Computed values

Q: What does hybrid DFT (HSE06) give for Mg2Cr3O8 (No. 186)?
A: The cell volume per atom is 10.3 Å3/atom.

Q: What does DFT (r2SCAN) give for tetragonal NaTaO3 (P4/mbm)?
A: The cell volume per atom is 11.9 Å3/atom.
When NaTaO3 (Pnma) is measured, the volume is 11.74 Å³/atom (diffraction).

Task: estimate the DFT (r2SCAN) result for Fe14CoSi (No. 65).
Answer: cell volume per atom 11.6 Å3/atom

Q: What does r2SCANh give for half-Heusler ZrPdPb?
A: The cell volume per atom is 22.1 Å3/atom.